Calculated properties

## La6BiSbO6 (Cm)
TM results
remark: doubtful: it includes the strain energy of another functional's geometry
formation energy: -2.88 eV/atom

## intermetallic Ru2CoNiAl4 (P4/mmm), manganese atom occupying a ruthenium lattice site (site 1 of 2), substituted fraction x = 1/8
r2SCAN meta-GGA results
remark: doubtful: it includes the strain energy of another functional's geometry
substitution energy: 1.48 eV

## AgBGeO4 (I-4), (100) surface, 4.9 Å film
DFT (PBEsol) results
surface energy: 0.46 J/m2

## magnesium zirconium nitride MgZr4N5 (I4/m), neutral missing nitrogen atom (next to 2 Mg and 4 Zr), 30-atom simulation cell
MS0 results
density of states within about 0.4 eV of the Fermi level: 0.232 states/eV per atom

## intermetallic Ir3Zn (I4/mmm)
optB88-vdW results
density of states within about 0.4 eV of the Fermi level: 0.618 states/eV per atom

## ZrRu (Cmcm)
BLYP results
volume: 18.7 Å³/atom
measured: ZrRu (Pm-3m): volume = 17.16 Å³/atom (diffraction)

## MgSc2Sn (P4/mmm), Cd substituting for Sn, 1 in 8
DFT (PBEsol) results
density of states within about 0.4 eV of the Fermi level: 0.945 states/eV per atom

## (110) Al2SiS surface (I-42d), 11.7 Å thin film
HSE06 hybrid DFT results
calculated smallest direct gap: 1.281 eV

## InGa4P4As (R3m)
PET-OMat-S+D3(BJ) (machine-learned potential) results
remark: without LO-TO splitting
highest zone-center phonon: 379 cm-1

## intermetallic YNiZn3 (P2_1/m)
vdW-DF results
density of states within about 0.2 eV of the Fermi level: 0.648 states/eV per atom

## Nb2S9 (P-1)
MACE-MPA-0+D3(BJ) (machine-learned potential) results
formation energy: -0.68 eV/atom

## Ti2NbCN2 (I4/mmm)
r2SCAN meta-GGA results
density of states within about 0.4 eV of the Fermi level: 0.371 states/eV per atom

## 1T'-WTe2 (P2_1/m), two-dimensional crystal, 1-layer slab
r²SCAN+D3(BJ) results
calculated band gap: 0.00 eV
measured: WTe2 (1T', 6-layer polytype): band gap = 0.06 eV (quantum spin Hall monolayer on bilayer graphene/6H-SiC, scanning tunneling spectroscopy)

## (100) GaAl4N2P3 surface (I-4m2), 3.6 Å thin film
HSE06 hybrid DFT results
remark: doubtful: it includes the strain energy of another functional's geometry
surface energy: 0.71 J/m2

## Ba2PtGa (R3m), (11-20) surface, 4.5 Å film
rev-vdW-DF2 results
remark: doubtful: it includes the strain energy of another functional's geometry
surface energy: 0.49 J/m2

## Li2AgMnCl6 (P1), neutral Ag-on-Li antisite (site 2 of 2), 30-atom cell
PBEsol+DMFT results
largest lasting moment of a d shell in the paramagnet: 4.223 μB
largest instantaneous moment of a d shell: 4.306 μB

## CsThS2F (P2_1/m)
HSEsol results
calculated smallest direct gap: 3.834 eV

## tungsten molybdenum silicide WMoSi2 (P4mm), (110) slab, 6.7 Å thin film
r2SCAN meta-GGA results
remark: doubtful
density of states within about 0.2 eV of the Fermi level: 0.536 states/eV per atom

## (111) intermetallic MnIr3 surface (Pm-3m), 6.5 Å thin film
HSE06 hybrid DFT results
density of states within about 0.2 eV of the Fermi level: 0.633 states/eV per atom
spin polarisation near the Fermi level: 26.84 %
largest spin moment on one atom: 4.349 μB

## intermetallic ScHf2NbCo8 (R3m), rhodium atom occupying a cobalt lattice site (site 2 of 4), substituted fraction x = 1/24
HSE06 hybrid DFT results
density of states within about 0.4 eV of the Fermi level: 0.795 states/eV per atom

## TaWS2Se2, bromine atom occupying a selenium lattice site (next to 1 Ta and 2 W) in a sheet, substituted fraction x = 1/12
HSE06 hybrid DFT results
remark: doubtful: it includes the strain energy of another functional's geometry
substitution energy: -0.03 eV

## Pt5Se6Te4 (P-3m1), gallium atom occupying a platinum lattice site (next to 3 Se and 3 Te), substituted fraction x = 1/20
r²SCAN+D3(BJ) results
density of states within about 0.4 eV of the Fermi level: 0.285 states/eV per atom

## cobalt magnesium aluminum silicide Co6Mg3Al2Si (Immm)
DFT (PBEsol) results
bulk modulus: 158 GPa

## (100) intermetallic YCuBi2 surface (P4/nmm), 9.0 Å thin film
N12 results
work function: 3.56 eV